Computed values

When a slab model of the (010) surface of Cs2HOCl (≈9-Å-thick layer with the outermost Cs substituted by Tl, indices in the ordered crystal's lattice basis) is calculated with HSE, the calculated minimum direct band gap is 4.670 eV.
When the (100) surface plane of PtGeS (Pca21, No. 29) (5.9 Å thick film) is calculated with HSE, the calculated minimum direct band gap is 2.119 eV.
We ran HSE03 on the (100) surface plane of Pb4SnTe5 (Immm, No. 71) (4.5 Å thick film) and found that its calculated minimum direct band gap is 1.438 eV. When Pb0.8Sn0.2Te (alloy, Fm-3m) is measured, the band gap is 0.21 eV (300 K, p-type, near-surface region, from extrapolation of capacitance curve, electrolyte capacitance-voltage).
We ran HSE12s on the (010) surface plane of Bi2Te2Se (P21/m, No. 11) (4.3 Å thick film) and found that its calculated minimum direct band gap is 1.087 eV. As measured, bulk Bi2Te2Se (kawazulite, rhombohedral tetradymite-type, R-3m) has a band gap of 0.3 eV (single crystal, 295 K, infrared reflectance with Kramers-Kronig analysis).
When the (110) surface plane of Pb2Sn4S3Se3 (P2/m, No. 10) (10.8 Å thick film) is calculated with HSEsol, the calculated minimum direct band gap is 0.704 eV.
We ran r²SCAN on CsRhSe2 (R3m, No. 160) and found that its calculated minimum direct band gap is 1.320 eV.
We ran WC on the (11-20) surface plane of KVSe2 (P63/mmc, No. 194) (5.2 Å thick film) (remark: doubtful: the gap is so narrow that the bands may be crossed or inverted) and found that its calculated minimum direct band gap is 0.103 eV.
When the (11-20) surface of CsIBr2 (R-3m) (6.4 Å film) is calculated with r²SCAN, the calculated minimum direct band gap is 2.477 eV.